Computed values

| formula | space group | case | method | remark | result | observed |
|---|---|---|---|---|---|---|
| TiSiGe | Fdd2 | - | SCAN | - | theoretical band gap E_g 0.0 eV | - |
| rhombohedral AlYO₃ | R3̄c | - | LDA | - | static relative permittivity 40 | AlYO3 (phase not stated): static permittivity = 16 (77 K, at 10 GHz) |
| InGaPAs | P-4m2 | Pb substituting for Ga, under +1.5% of biaxial strain in the (001) plane (on the ordered crystal's own axes), 1 in 8 | PBEsol | doubtful | substitutional energy 1.5 eV | - |
| tetragonal CuNi₂Co | P4mm | - | EAM (force field) | without LO-TO splitting | top zone-centre optical mode 312 cm^-1 | - |
| willemite-II Si₃N₄ | - | substitutional C on the N site (CN), C doping level: 6.25% | PBE | - | total magnetic moment per cell 1 Bohr magnetons; maximum local spin moment 0.222 Bohr magnetons | - |
| orthorhombic SnHfO₄(010) surface | Cmmm | t_film = 3.4 Å | SevenNet-0+D3(BJ) (machine-learned potential) | - | surface energy 2.0 J/m^2 | - |
| rock-salt AlN(001) surface | - | t_film = 4.0 Å | rSCAN | - | theoretical minimum direct band gap 3.518 eV | AlN (F-43m): smallest direct gap = 5.93 eV (film, spectroscopic ellipsometry) |
| trigonal Ti₂HfN₃(101̄0) surface | P3̄m1 | t_film = 5.4 Å | PBE | - | surface energy 2.6 J/m^2 | - |
| monoclinic ordered NiGe₀.₅Si₀.₅(010) surface | P2₁/m | t_film = 6.8 Å | PBE | - | surface energy 1.6 J/m^2 | - |
| rhombohedral InSe | R3m | sheet, 3-layer | optB88-vdW | - | ionization potential (IP) 5.7 eV | - |
| GaAlBAs3 | P3m1 | (11-20) surface, 7.7 Å film | PBE | - | theoretical band gap E_g 0.8 eV | - |
| InAl6 | C2/m | - | PBEsol | - | V/N 18 Å^3/atom | - |
| rhombohedral Zr₃Ge₃N₈ | R3 | neutral vacant N site (VN) (next to 3 Ge), 28 atoms per supercell | LDA | doubtful: the moment doesn't fit the electron count, so bands are partly filled on this k-mesh | total magnetic moment per cell 0.760 Bohr magnetons; maximum local spin moment 0.126 Bohr magnetons | - |
| Zr₄S₆TeSe | - | sheet | PBEsol | - | lattice parameter a 3.671 Å; lattice parameter b 6.360 Å; mean nearest-neighbour distance 2.572 Å; thickness between the outermost atoms 3.350 Å; Se–neighbour distance averaged over the 3 closest atoms 2.683 Å; Te–neighbour distance averaged over the 3 closest atoms 2.899 Å | - |
| monoclinic WSeTe | Pm | sheet, 1 monolayer | LDA | - | cleaving energy 0.3 J/m^2 | - |
| rhombohedral InSbSeTe₂ | R3m | substitutional Bi on the Se site (BiSe), Bi doping level: 25% | PBE+D3(BJ) | - | lattice parameter a 4.274 Å; c-axis lattice parameter 27.79 Å; ⟨d_NN⟩ (dopant site, 3-fold coordination) 2.978 Å; ΔV/V (per-atom volumes) 1.169 % | - |
| monoclinic Ti₂Tl₂AsPSe₁₀ | Cm | sheet, 2-layer | r2SCAN+rVV10 | - | ionization potential (IP) 5.9 eV | - |
| In3Ga2Sb2As3 | Cm | - | r2SCAN+rVV10 | - | theoretical energy separation between the highest filled and lowest empty states 0.000 eV | - |
| trigonal ordered ZnSe₀.₅Te₀.₅(112̄0) surface | P3m1 | t_film = 8.2 Å | HSE06@PBE | - | ionization potential (IP) 6.0 eV | - |
| tetragonal NiCo₂Fe | P4/mmm | - | PBEsol | - | C11 372.8 GPa; C12 112.7 GPa; C13 163.2 GPa; C33 297.9 GPa; C44 128.2 GPa | - |
| monoclinic Ga₇AsSb₆ | Cm | substitutional S on the Sb site (SSb) (site 3 of 6), 1-in-18 replacement | r²SCAN | - | substitutional energy 0.1 eV | - |
| Sc2NbVAl4Sb4 | C222 | - | LAK | - | average DOS within approximately ±0.4 eV of the Fermi level 0.466 states/eV per atom | - |
| orthorhombic TiC₂O₆ | C222 | - | PBE | - | theoretical density 2.667 g/cc; mean nearest-neighbour distance 1.429 Å; lattice parameter a 4.288 Å; lattice parameter b 9.031 Å; c-axis lattice parameter 5.398 Å; C–neighbour distance averaged over the 4 closest atoms 1.398 Å | - |
| orthorhombic Pd₂Ag₃LiH₄(010) surface | Amm2 | t_film = 9.2 Å | PBE | - | extent of the slab's atomic coordinates along the surface normal 7.920 Å; smallest interatomic separation 1.685 Å | - |
| rock-salt TiN | Fm-3m | Mo substituting for Ti, 1 in 16 | SevenNet-0 (machine-learned potential) | - | substitutional energy 3.3 eV | - |
| rhombohedral FeCSe₃ | R3̄c | substitutional B on the C site (BC), 1-in-6 replacement | PBEsol | - | substitutional energy -1.8 eV | - |
| trigonal ordered Cd₀.₅Zn₀.₅Se | P3m1 | - | Stillinger-Weber (force field) | - | V/N 25 Å^3/atom | - |
| monoclinic TaBe₁₂ | C2/m | neutral vacant Be site (VBe) (12-fold site), 26-atom simulation cell, Be-rich chemical potentials | revPBE | doubtful: it includes the strain energy of another functional's geometry | formation energy 1.8 eV | - |
| cubic BAs | F-43m | (110) surface, 11.9 Å film | PBE | - | ionization potential (IP) 5.1 eV | - |
| ZrSn2S4Se2 | P3m1 | Hf substituting for Zr, 1 in 4 | PBE+D3(BJ) | - | theoretical largest eigenvalue gap in the neighborhood of the Fermi level 0.495 eV; theoretical energy separation between the highest filled and lowest empty states 0.495 eV | - |
| orthorhombic WTiAs₂ | Imm2 | neutral vacant As site (VAs) (next to 2 Ti and 4 W), 36-atom supercell at +1% (010) epitaxial strain, {100} in tetragonal indexing | PBE | doubtful | total magnetic moment per cell 0.216 Bohr magnetons; maximum local spin moment 0.024 Bohr magnetons | - |
| CaNiPI | R3m | - | LDA | - | formation enthalpy -0.8 eV per atom | - |